* LaNbSi₂ in Pmn2₁: PET-MAD-S 1.6 (machine-learned potential) B0 103 GPa
* HfZrSi2O8 in I-4m2: MACE-MPA-0 (machine-learned potential) enthalpy of formation -3.32 eV atom⁻¹
* rutile hafnium dioxide: DFT-LDA effective mass of electrons 0.72 mₑ
* SnGeSi₄ in Imm2: DFT (PBEsol) wavenumber of the lowest-lying optical phonon at the Brillouin zone centre (negative if imaginary) 72.48 cm-1
* ordered In₀.₂₅Ga₀.₂₅Al₀.₅Sb₀.₂₅As₀.₇₅ in Amm2: DFT (PBEsol) theoretical energy band gap 0.44 eV
* HfMo2Se5Te, sheet: PW91 DOS within ~0.2 eV of EF 0.250 states/eV per atom
* TaMoS3Se in P3m1: DFT-LDA average volume per atom 18.3 A^3/atom
* Sr2SnGeF8 in P4mm: rVV10 hole conductivity effective mass (directional harmonic mean) 5.340 mₑ
* trigonal antimony(III) iodide, +1% isotropic strain within the (0001) plane: PBE+D3(BJ) wavenumber of the lowest-lying optical phonon at the Brillouin zone centre (negative if imaginary) 35.88 cm-1, direction-averaged optical dielectric constant 7.484, direction-averaged n(0) 2.736 [measured: unstrained SbI3 (R-3): electronic permittivity 5.3 (in the basal plane), refractive index 2.78 (at 589 nm, 298 K)]
* Ga₄Al₃As₇ in Cm, -1.2% isotropic strain within the (100) plane: DFT-LDA cell parameter a 13.30 angstrom, b-axis length 3.942 angstrom, length of lattice vector c 11.80 angstrom, crystallographic density Dx 4.771 g/cm3, nearest-neighbor distance averaged over all atoms 2.421 angstrom, shortest As nearest-neighbour distance 2.417 angstrom
* Li₂BiNbO₆ in R-3: SevenNet-0 (machine-learned potential) elastic constant C44 67.50 GPa, polycrystalline Poisson's ratio ν (Hill average) 0.242, polycrystalline longitudinal sound velocity 5.414 km s⁻¹, aggregate shear-wave velocity VS 3.157 km s⁻¹, θD from elastic constants 458.5 K
* WSSe, sheet: PW91 (remark: doubtful) EA 3.45 eV
* TiW in Cmmm, (010) in-plane biaxial strain of +3%, no out-of-plane cell relaxation: DFT (PBE) DOS within ~0.2 eV of EF 1.530 states/eV per atom, average Fermi velocity 3.696 10⁵ m/s, elastic strain energy 36.31 meV per atom, mean biaxial stress (tension positive) 11.16 GPa
* Nb₂BAs in P6₃/mmc: DFT (r2SCAN) DOS within ~0.2 eV of EF 0.287 states/eV per atom
* W₂MoO₉ in Cmmm, uniaxial [010] strain of -2%: DFT (PBE) average volume per atom 15.1 A^3/atom
* Ba₃ZrSn₂O₉ in P4/mmm: MACE-MPA-0 (machine-learned potential) (remark: without LO-TO splitting) top zone-centre optical mode 657 cm-1
* BaSrZr2O6 in Fm-3m, -0.8% biaxial strain in the (001) plane: DFT-LDA (remark: doubtful) hole conductivity effective mass (directional harmonic mean) 1.188 mₑ
* Ga₂AlP₃ in I-4m2, -0.8% isotropic strain within the (001) plane: PET-MAD-S 1.6 (machine-learned potential) (remark: without LO-TO splitting) top zone-centre optical mode 448 cm-1
* InAlSb2 in P-4m2, +1.5% biaxial strain in the (001) plane: hybrid DFT (HSE06) theoretical minimum vertical band gap 1.120 eV
* CrBi2S2Te2, sheet: PW91 DOS within ~0.2 eV of EF 0.566 states/eV per atom, spin polarization near the Fermi level 100 %, highest spin magnetic moment among all atomic sites 3.977 μB
* scandium orthotantalate in Cmmm: MACE-MPA-0+D3(BJ) (machine-learned potential) B0 198 GPa
* ordered PbHf₀.₅Zr₀.₅O₃ in P4mm: mBJ hole conductivity effective mass (directional harmonic mean) 0.733 mₑ
* ScCrH₂ in Pmmm, uniaxial [001] strain of -1%: MACE-MPA-0 (machine-learned potential) wavenumber of the lowest-lying optical phonon at the Brillouin zone centre (negative if imaginary) 138.6 cm-1
* NaFeSn in P63/mmc: SevenNet-0 (machine-learned potential) (remark: not the ground state) wavenumber of the lowest-lying optical phonon at the Brillouin zone centre (negative if imaginary) 51.29 cm-1
* ordered Mg₀.₅Zn₀.₅Se in Cm: PBE+D3 theoretical minimum vertical band gap 1.724 eV
* ordered W₀.₂₅Mo₀.₇₅S₀.₇₅Te₁.₂₅ in Pm: DFT (PBE) hole conductivity effective mass (directional harmonic mean) 2.116 mₑ
* Hf2FeIr5B2 in P4/mbm: DFT (PBE) total magnetic moment per atom 0.36 μB per atom
* Hf₃PtSi₄ in Pm: PET-OMat-S (machine-learned potential) enthalpy of formation -0.62 eV atom⁻¹
* WRu₄Ir in Amm2: WC DOS within ~0.2 eV of EF 0.821 states/eV per atom
* ordered In₀.₈₇₅Ga₀.₁₂₅As in Pm, -1.5% isotropic strain within the (001) plane: MACE-MPA-0 (machine-learned potential) average volume per atom 28.4 A^3/atom
* defect chalcopyrite cadmium selenogallate in I-4, (110) in-plane biaxial strain of +1.5%, no out-of-plane cell relaxation: DFT (r2SCAN) nearest-neighbor distance averaged over all atoms 2.466 angstrom, shortest Cd nearest-neighbour distance 2.672 angstrom, largest Cd–ligand distance in the first coordination shell 2.682 angstrom
* Hf₂Co₁₂P₇ in P-6: DFT (PBEsol) DOS within ~0.4 eV of EF 0.752 states/eV per atom, highest spin magnetic moment among all atomic sites 0.612 μB